{"compound": "ZrYTe", "space_group": "P4/nmm", "system": "at the lattice parameters of ScZrTe", "method": "PBEsol", "bulk resistivity at room temperature [μΩ cm]": 21.7}
{"compound": "beta-Mo2HfO8", "method": "HSE06", "a [angstrom]": 11.33, "b [angstrom]": 8.012, "c [angstrom]": 7.453, "ρ [g cm⁻³]": 5.785, "mean NN distance [angstrom]": 1.816, "cell angle beta (conventional cell) [deg]": 122.3, "measured": "a = 11.414, b = 7.91, c = 7.439 Å (powder X-ray diffraction, on the paper's own axes)"}
{"compound": "SnSi5C6", "space_group": "Pmm2", "method": "HSE06", "calculated bandgap energy [eV]": 1.66}
{"compound": "Ge7C", "space_group": "Amm2", "method": "PBEsol", "E_f [eV/atom]": 0.33}
{"compound": "CdBe3S3Se", "space_group": "R3m", "system": "at the lattice parameters of Be3ZnS3Se", "method": "HSE06", "calculated bandgap energy [eV]": 1.70}
{"compound": "ZnPd6W", "space_group": "P4/mmm", "method": "MACE-MPA-0 (machine-learned potential)", "E_f [eV/atom]": -0.24}
{"compound": "Ru2CO", "space_group": "I4_1/amd", "method": "HSE06", "cell volume per atom [Å3/atom]": 10.4}
{"compound": "Ni2Pt2Cr", "space_group": "C2/m", "method": "r²SCAN", "remark": "not the ground state", "minimum optical phonon frequency ω_min at the Γ point (imaginary modes negative) [cm^-1]": 122.2}
{"compound": "GeBi2Se4", "space_group": "R-3m", "method": "r2SCAN+rVV10", "electron band mass [m0]": 0.17}
{"compound": "CuSrGe", "space_group": "P6_3/mmc", "system": "+1.6% (11-20) biaxial strain", "method": "BEEF-vdW", "remark": "without LO-TO splitting", "highest-frequency Γ mode without LO–TO splitting [cm^-1]": 203}
{"compound": "Se", "space_group": "P2_1", "method": "HISS", "calculated minimum direct energy gap [eV]": 1.433, "measured": "Se (P3221): smallest direct gap = 1.95 eV (at an unstated temperature)"}
{"compound": "In2Ga2PNAs2", "space_group": "Pm", "method": "r²SCAN", "cell volume per atom [Å3/atom]": 21.4}
{"compound": "SrCsCO3F", "space_group": "P-6m2", "system": "+1.5% (11-20) biaxial strain", "method": "PBEsol", "calculated minimum direct energy gap [eV]": 4.315}
{"compound": "GaCd2AgSeS3", "space_group": "Cm", "method": "PBEsol", "remark": "doubtful", "static k value": 10.6}
{"compound": "Ag2H6N2IBr", "space_group": "Pm", "method": "PBEsol", "cell volume per atom [Å3/atom]": 14.8}
{"compound": "TaLiSe3", "space_group": "R3c", "method": "LDA", "calculated bandgap energy [eV]": 0.79}
{"compound": "K3BrI2", "space_group": "P-3m1", "method": "PBEsol", "remark": "without LO-TO splitting", "highest-frequency Γ mode without LO–TO splitting [cm^-1]": 137}
{"compound": "TiTa2V3C3", "space_group": "P3m1", "method": "PBEsol", "cell volume per atom [Å3/atom]": 12.0}
{"compound": "In2YKI3Cl3", "space_group": "P1", "method": "r2SCAN+rVV10", "remark": "doubtful", "electron band mass [m0]": 0.67}
{"compound": "CuCoTi", "space_group": "Cmcm", "method": "BEEF-vdW", "D(E) averaged from about 0.2 eV below to about 0.2 eV above EF [states/eV per atom]": 0.461}
{"compound": "Pt5Au", "space_group": "P4/mmm", "system": "+2.4% biaxial strain in the (001) plane", "method": "r²SCAN", "a [angstrom]": 2.860, "c [angstrom]": 11.57, "ρ [g cm⁻³]": 20.57, "mean NN distance [angstrom]": 2.777, "smallest first-neighbour distance of platinum [angstrom]": 2.754, "longest Pt–X distance (X = first-shell neighbor) [angstrom]": 2.863}
{"compound": "AlGaBP3", "space_group": "C222_1", "system": "at the lattice parameters of GaAlBAs3", "method": "r²SCAN", "mean NN distance [angstrom]": 2.219, "first-shell ⟨d⟩ at the P site [angstrom]": 2.116}
{"compound": "RhNaF6", "space_group": "R-3", "system": "(0001)-plane biaxial strain: -2.4%, cell clamped out of plane", "method": "SevenNet-0 (machine-learned potential)", "remark": "doubtful: it relaxed to a cell whose proportions differ from the given one's by over 8%; without LO-TO splitting", "highest-frequency Γ mode without LO–TO splitting [cm^-1]": 600}
{"compound": "In6N2P3As", "space_group": "P3m1", "method": "r2SCAN+SOC", "E_f [eV/atom]": -0.11}